DFT results

Task: estimate the WC result for Ta [Im-3m] (+2.4% uniaxial strain along [111], other dimensions held).
Answer: calculated band gap 0.00 eV
Experimentally, unstrained Ta (Im-3m) has a band gap of 0 eV (a metal, no gap).

Task: estimate the r2SCAN result for BaGa3Al [I4mm].
Answer: resistivity from phonons at 300 K (in the basal plane) 18.92 μΩ cm, resistivity from phonons at 300 K (along c) 41.98 μΩ cm, electron-phonon coupling constant λ 0.431 and electrons' mean free path at 300 K 9.104 nm

Q: What does HSE06 give for Al3 N1 P2 [P3m1] (at p = 10 GPa)?
A: The calculated band gap is 0.98 eV.

Q: What does HSE06 give for Ba3 Lu4 O9 [R3] (+1.5% [11̄00] uniaxial strain, lateral dimensions fixed)?
A: The calculated band gap is 4.93 eV.
As measured, unstrained Ba3 Lu4 O9 (R3) has a band gap of 5.64 eV (powder, diffuse reflectance).

Q: What does LDA give for tin(II) chloride (SnCl₂) [C2/m] (+1.2% biaxial strain parallel to (100))?
A: The volume is 25.0 Å³/atom.
Measurements on unstrained SnCl2 (Pnma) find a volume of 26.49 Å³/atom (diffraction).

Task: estimate the MACE-MPA-0 (machine-learned potential) result for Ca2MgTe3 [Cc] (remark: without LO-TO splitting).
Answer: highest zone-center phonon 223 cm-1

Q: What does r2SCAN give for NbO [Pm-3m] (+0.5% uniaxial strain along [111])?
A: The lowest optical phonon at the zone centre (negative if imaginary) is 130.5 cm⁻¹.

Task: estimate the r2SCAN result for zinc-blende BP [F-43m] (-1.2% uniaxial strain along [001]).
Answer: volume 11.5 Å³/atom
Experiment gives unstrained BP (F-43m) a volume of 11.77 Å³/atom (diffraction).

Q: What does HSE06 give for Al1 Cd1 Ga1 S1 Se2 Te1 [P1]?
A: The calculated band gap is 2.64 eV.

Q: What does PBEsol give for Ag1 I4 Li2 Na1 [I4̄2m]?
A: The electron effective mass is 0.31 m_e.

Task: estimate the r2SCAN result for F5 Pd1 Rb2 [P4/mmm] (at p = 5 GPa).
Answer: change in volume -14.54 %

Q: What does HSE06 give for Bi2 Mg4 O1 [I4/mmm]?
A: The calculated band gap is 0.27 eV.